Simulation summary

| formula | space group | experiment | method | mean atomic volume [Å³/atom] |
|---|---|---|---|---|
| La2Cu3Ge5 | Ibam | - | r2SCAN | 18.8 |
| BaCoRhAs2 | I-4m2 | - | r2SCAN | 21.0 |
| Cu7Ag | P4/mmm | - | r2SCAN | 12.2 |
| La3Pt2 | R-3m | - | r²SCAN+rVV10 | 31.5 |
| Cu2MnTe3 | P21/m | - | r²SCAN+rVV10 | 23.4 |
| CeRuIn5 | P4/mmm | - | r2SCAN | 23.7 |
| Hf2CuAl | P4/mmm | - | r2SCAN | 17.5 |
| Cs2Zn3SiAs4 | C222 | - | r²SCAN+rVV10 | 25.1 |
| Hf3PtC | Cmcm | - | r2SCAN | 17.0 |
| YbPtZn | Pnma | - | r2SCAN | 19.1 |
| SrIn2Se2S2 | Cccm | - | r²SCAN+rVV10 | 27.3 |
| ScPtSi3 | P2/m | - | r2SCAN | 16.9 |
| Cu6Au8Ga | R-3 | - | r2SCAN | 16.2 |
| HfVO4 | C2/m | - | r²SCAN+U | 13.0 |
| Sr6Ge2NS | P21/c | - | r²SCAN+rVV10 | 30.0 |
| LaNiSi | I41md | - | r2SCAN | 20.4 |
| Ca3Ni7In2 | R-3m | - | r2SCAN | 16.3 |
| C4H18Ca2Cl4O8 | P21/c | volume 10.97 Å³/atom (293 K, diffraction) | r²SCAN+rVV10 | 10.5 |
| YCrSnO6 | Cc | - | r²SCAN+U | 12.3 |
| Pt6AuZn5 | Immm | - | r2SCAN | 14.6 |
| Ba2PtGe | P21/m | - | r2SCAN | 31.8 |
| Rb4CrNp3S8 | R-3m | - | r²SCAN+rVV10 | 26.8 |
| PuHfH4 | P4/mmm | - | r2SCAN | 10.3 |
| Sr2CrPaS6 | P21/c | - | r2SCAN | 23.4 |